Computed values

formula & symmetry & system & functional & volume per atom [Å^3/atom] & measured \\
\hline
Cu2CdSnO4 & #149 & - & r²SCAN & 13.8 & - \\
Ga3AlSb4 & Amm2 & -2% uniaxial strain along [010] & LDA & 27.8 & - \\
Ti & Im-3m & - & SevenNet-0 (machine-learned potential) & 17.2 & volume 17.68 Å³/atom (298 K, diffraction) \\
Pt3Hg & Pm-3m & -0.8% biaxial strain in the (111) plane & PET-OMAD-S (machine-learned potential) & 15.9 & - \\
La2ZnTiO6 & #225 & - & SevenNet-l3i5 (machine-learned potential) & 12.4 & La2ZnTiO6 (P21/c): volume 12.33 Å³/atom (diffraction) \\
cubic BaTiO3 & - & - & PBE & 13.0 & volume 12.87 Å³/atom (diffraction) \\
SrTi2GeO6 & #123 & under an applied pressure of 4 GPa & PBEsol & 11.3 & - \\
RuIrO4 & #65 & under biaxial strain of -2.25% in the (100) plane & PBEsol & 10.1 & - \\
Ba2HfZrO6 & #123 & uniaxially strained by +0.75% along [001] & PBEsol & 14.6 & - \\
rock-salt InN & Fm-3m & +2.4% biaxial strain in the (001) plane & MACE-MPA-0 (machine-learned potential) & 13.3 & unstrained InN (P63mc): volume 15.39 Å³/atom (diffraction) \\
SnMgGe2N4 & #8 & under biaxial strain of -1.2% in the (001) plane & PET-MAD-S 1.6+D3(BJ) (machine-learned potential) & 13.0 & - \\
cubic SrTiO3 & #221 & - & PBEsol & 11.8 & volume 11.91 Å³/atom (diffraction) \\